First-principles data

Formula	Symmetry	lab value	Method	Volume [Å³/atom]
KBa2CrTa2O9	#164	-	DFT-r2SCAN	13.0
Sr2BiRhO5	#62	-	r2SCAN+rVV10	14.9
CaHgSn2N2	#164	-	r2SCAN+rVV10	19.7
V2O5	#43	V2O5 (Pmmn): volume = 12.65 Å³/atom (diffraction)	r2SCAN+U	18.2